Calculated properties

Ni2Al (P-3m1, No. 164), ε_biax = +2% in the (11-20) plane, all other strains zero
functional: vdW-DF-C09
density of states within about 0.2 eV of the Fermi level: 0.544 states/eV per atom

SnAs2Se2Te2, isolated sheet
functional: rVV10
remark: doubtful
ionization potential: 4.8 eV

RbKCuBr4 (I-4m2, No. 119)
functional: revPBE
remark: doubtful: it includes the strain energy of another functional's geometry
formation energy: -1.0 eV/atom

21R-SiC
functional: GFN1-xTB (tight binding)
electron effective mass: 0.57 m_e
observed: SiC (phase not stated): electron mass 0.6 m_e

SbPF10 (P-1, No. 2)
functional: PBE0@PBE
theoretical band gap: 7.3 eV

Ga (Cmce, No. 64), ε_[010] = -0.8%, uniaxial
functional: GGA-PBEsol
longest distance from Ga to its first shell of neighbours: 2.772 Å
mean transverse strain: 0.201 %

InN, at a pressure of 3 GPa
functional: PET-MAD-S 1.6 (machine-learned potential)
volume: 15 Å³/atom
observed: InN (P63mc) at ambient pressure: volume 15.39 Å³/atom (diffraction)

GaAlSb2 (R3m)
functional: GGA-PBE
density: 4.688 g/cm³
mean distance to the nearest neighbour: 2.694 Å

La2Ti2O5S (P4/mmm, No. 123)
functional: GGA-PBEsol
formation energy: -3.0 eV/atom

PF4Br (P4/nmm, No. 129)
functional: DFT-LDA
remark: doubtful
hole mass (harmonic mean over directions): 2.000 m_e

Pd2BiSb (P-6m2, No. 187)
functional: GGA-PBE
density of states within about 0.2 eV of the Fermi level: 0.493 states/eV per atom
mean Fermi velocity: 7.800 10⁵ m/s

AlB3P4 (P-43m, No. 215)
functional: GFN1-xTB (tight binding)
volume: 14 Å³/atom